DFT results

- rhombohedral ordered Ge0.4Si0.6 [R-3m], ε_biax = +3% in the (11-20) plane: GFN1-xTB (tight binding) computed E_g 0.20 eV
- Sr2HfTaO6 [P4/mmm]: PET-OMat-S (machine-learned potential) V/N 13.8 A^3/atom
- monoclinic Mo12Pt2AgAl [P2/m]: MACE-MPA-0 (machine-learned potential) bulk modulus 268 GPa
- trigonal TaSiC2 [P3m1]: PET-OMAD-S (machine-learned potential) elastic modulus C44 53.78 GPa, Hill-averaged Poisson ratio 0.314, polycrystalline longitudinal sound velocity 6.362 km s⁻¹, transverse wave speed c_T in a polycrystalline solid 3.310 km s⁻¹, Debye temperature from elastic constants 479.1 K
- full-Heusler VFe2Al, uniaxial [001] strain of -1.5%: r2SCAN (remark: without LO-TO splitting) highest optical phonon frequency at Γ 406 cm^-1
- 1T-VTe2, uniaxial [0001] strain of +3%: PBE+D3(BJ) net spin moment 0.24 μB/atom
- hexagonal GaN [P63/mmc]: LDA V/N 15.3 A^3/atom [lab value: GaN (P63mc): volume = 11.52 Å³/atom (diffraction)]
- rhombohedral NaAgClBr [R3m], ε_biax = -0.75% in the (0001) plane: PET-OMat-S (machine-learned potential) strain energy 0.375 meV per atom, average in-plane stress (tensile positive) -0.327 GPa
- RbCdF3 [Pm-3m], -1.5% biaxial strain in the (110) plane: PBE conduction-band effective mass 0.43 m₀
- LiSbSe2 [P3m1]: PBEsol lattice parameter a 4.738 Å, lattice parameter c 5.769 Å, ρ_calc 4.245 g/cm3, nearest-neighbor distance averaged over all atoms 2.637 Å
- tetragonal PrFe4B4 [P42/n]: PBE enthalpy of formation -0.42 eV atom⁻¹
- monoclinic La2ScGaO6 [P21/c]: PBEsol reciprocal of the direction-averaged inverse hole effective mass 1.151 m₀, shear modulus (VRH average) 80.31 GPa, Young's modulus E in the Hill approximation 208.3 GPa
- spinel Sn3N4: PBE0@PBE computed E_g 1.86 eV [lab value: band gap = 1.6 eV (γ, spinel, direct, approximate)]
- orthorhombic NbW3S8 [Pmm2], uniaxial [001] strain of -2.4%: r2SCAN+rVV10 D(E) averaged from about 0.4 eV below to about 0.4 eV above E_F 0.221 states/eV per atom
- monoclinic ordered Si0.5Ge2.5N4 [Pm], ε_biax = +2.4% in the (001) plane: LDA computed E_g 2.07 eV
- Li2PbPAs [P4mm]: PBEsol V/N 20.9 A^3/atom
- monoclinic LaLuO3 [C2/m], uniaxial [100] strain of +2%: PBEsol (remark: doubtful) reciprocal of the direction-averaged inverse hole effective mass 2.033 m₀
- NaLaAg2Zn2 [Cm], +1.6% uniaxial strain along [010]: PBEsol D(E) averaged from about 0.2 eV below to about 0.2 eV above E_F 0.588 states/eV per atom, strain energy 0.987 meV per atom, uniaxial stress σ (positive in tension) 1.100 GPa
- orthorhombic PdAuSn8 [C222]: PBEsol (remark: doubtful: it includes the strain energy of another functional's geometry) enthalpy of formation -0.20 eV atom⁻¹
- tetragonal AuBS2 [I-42d]: RPBE computed direct band gap 1.803 eV
- chalcopyrite CuAlTe2, uniaxial [110] strain of +1.2%: SevenNet-l3i5 (machine-learned potential) strain energy 0.729 meV per atom, uniaxial stress σ (positive in tension) 0.697 GPa
- cubic LiAlPtSn [F-43m], same cell size and shape as LiMgPtSn: PBEsol D(E) averaged from about 0.2 eV below to about 0.2 eV above E_F 0.253 states/eV per atom, mean magnitude of the group velocity on the Fermi surface 7.235 10⁵ m/s, shear modulus (VRH average) 17.37 GPa, Young's modulus E in the Hill approximation 49.07 GPa, elastic modulus C11 107.9 GPa, elastic modulus C12 86.01 GPa
- cubic KBiZr2O6 [Fm-3m]: MACE-MPA-0 (machine-learned potential) V/N 14.6 A^3/atom
- monoclinic GaAl2BP4 [Pm], ε_biax = +2% in the (001) plane: GFN1-xTB (tight binding) V/N 19.6 A^3/atom
- trigonal InAl2Sb3 [P3m1], uniaxial [0001] strain of -0.5%: HSE06@PBE computed E_g 1.41 eV
- CuAu-I Ga0.5Al0.5As: PET-OMat-S (machine-learned potential) lowest q = 0 optical phonon frequency ν_opt (minus sign if imaginary) 85.93 cm^-1
- Pd2NBr [P42]: PBE V/N 20.7 A^3/atom
- Nb3Mo3PtAl [Pmm2]: PET-MAD-S 1.6 (machine-learned potential) V/N 16.3 A^3/atom
- monoclinic Mg2CdSnO4 [Pm], at 2 gigapascals: rev-vdW-DF2 longest Sn bond length in the first coordination shell 2.524 Å, (V − V_0)/V_0 -1.949 %
- Sn2VS4Se2, atomically thin sheet: r2SCAN net spin moment 0.11 μB/atom
- trigonal Ge5Sn [P3m1]: GFN1-xTB (tight binding) V/N 25.6 A^3/atom
- Sc3AlN4 [Pm], +3% uniaxial strain along [100], other dimensions held: PBE conduction-band effective mass 0.75 m₀